First-principles data

ZrTaSi<sub>2</sub> (Cmmm)
functional: DFT-PBE
volume: 17 Å³ per atom

MgCd<sub>3</sub>Hg<sub>3</sub>Te<sub>7</sub> (R3m)
functional: PET-OMat-S (machine-learned potential)
elastic constant C44: 11.49 GPa

Ta<sub>6</sub>AlSiC<sub>4</sub> (P-6m2)
functional: optB88-vdW
density of states within about 0.4 eV of the Fermi level: 0.338 states/eV per atom

TiRuNi2Si8 (P2/m), at 4 GPa
functional: DFT-PBEsol
density of states within about 0.4 eV of the Fermi level: 0.307 states/eV per atom

corundum-type chromium(III) oxide, (10-10) plane strained biaxially by -2%
functional: WC
net magnetic moment: 0.0 μB per atom

CsGe<sub>3</sub>P<sub>3</sub> (Pmc2<sub>1</sub>)
functional: DFT (LDA)
formation energy: -0.2 eV per atom

2H-LiNbS<sub>2</sub>, at 2 gigapascals
functional: HSE06@PBE
theoretical band gap: 1.1 eV

RbCsAu<sub>6</sub>S<sub>4</sub> (Cm)
functional: DFT-PBE
density: 6.898 g/cm³
mean distance to the nearest neighbour: 2.523 Å
lattice constant a: 21.20 Å
lattice constant b: 4.459 Å
lattice constant c: 8.491 Å
β of the conventional cell: 113.6 °

Mo<sub>3</sub>Se<sub>4</sub>, atomically thin sheet
functional: PW91
work function: 4.8 eV

SrPbZr<sub>2</sub>O<sub>6</sub> (Pmm2), -3.6% [010] uniaxial strain
functional: DFT-PBE
lattice constant a: 4.159 Å
lattice constant b: 8.048 Å
lattice constant c: 4.406 Å
density: 6.454 g/cm³
mean distance to the nearest neighbour: 2.138 Å
shortest distance from Pb to its first shell of neighbours: 2.507 Å

Hf<sub>3</sub>Bi<sub>2</sub>S<sub>3</sub> (P-62m)
functional: MACE-MPA-0 (machine-learned potential)
remark: without LO-TO splitting
highest zone-center phonon frequency: 277 cm⁻¹

antiperovskite Ti<sub>3</sub>AlC
functional: SevenNet-l3i5 (machine-learned potential)
formation energy: -0.7 eV per atom

barium peroxide (I4/mmm), lattice parameters set to SrO<sub>2</sub> values
functional: DFT-PBE
bulk modulus: 138 GPa
experiment: unstrained BaO2 (I4/mmm): bulk modulus = 105 GPa

A15 Cr<sub>3</sub>Pt (Pm-3n), initially P42/mmc
functional: DFT-PBEsol
volume: 12 Å³ per atom
experiment: volume = 13.03 Å³/atom (diffraction)

Al<sub>3</sub>PAs<sub>2</sub> (I-4m2)
functional: DFT-PBE
lattice constant a: 4.000 Å
lattice constant c: 16.94 Å
density: 3.208 g/cm³
mean distance to the nearest neighbour: 2.438 Å
shortest distance from As to its first shell of neighbours: 2.467 Å
longest distance from As to its first shell of neighbours: 2.468 Å

Li<sub>2</sub>CuAs (Fm-3m), lattice parameters set to Li<sub>2</sub>NaAs values
functional: PW91
density of states within about 0.2 eV of the Fermi level: 0.354 states/eV per atom
mean Fermi velocity: 4.946 10⁵ m/s

lithium hafnate (C2/m), (001) plane strained biaxially by +3%
functional: HSE06@PBE
theoretical band gap: 6.0 eV

In<sub>2</sub>GaAl<sub>2</sub>P<sub>5</sub> (R3m)
functional: DFT-PBEsol
theoretical smallest direct gap: 1.060 eV

InAl3O6 (R3), -0.75% biaxial strain in the (10-10) plane
functional: DFT-PBE
volume: 10 Å³ per atom

TaVC2 (P4/mmm)
functional: SevenNet-0 (machine-learned potential)
formation energy: -0.5 eV per atom

Pb<sub>3</sub>SnSeTe<sub>3</sub> (P4/mmm), under uniaxial strain of +1% in the [110] direction, other dimensions fixed
functional: DFT (LDA)
theoretical band gap: 0.0 eV

ZnFe2S4 (Fd-3m)
functional: DFT-PBEsol
remark: doubtful
density of states within about 0.4 eV of the Fermi level: 0.786 states/eV per atom
spin polarisation near the Fermi level: -78.16 %

Ga6AlP7 (R3m), +3% uniaxial strain along [11-20]
functional: PET-OMat-S+D3(BJ) (machine-learned potential)
volume: 20 Å³ per atom

Mg<sub>3</sub>CdO<sub>4</sub> (P2/m)
functional: DFT-PBE
shear modulus (Hill average): 82.86 GPa
Young's modulus (Hill average): 207.7 GPa
Poisson's ratio (Hill average): 0.253
longitudinal speed of sound in a polycrystal: 7.215 km/s
transverse speed of sound in a polycrystal: 4.147 km/s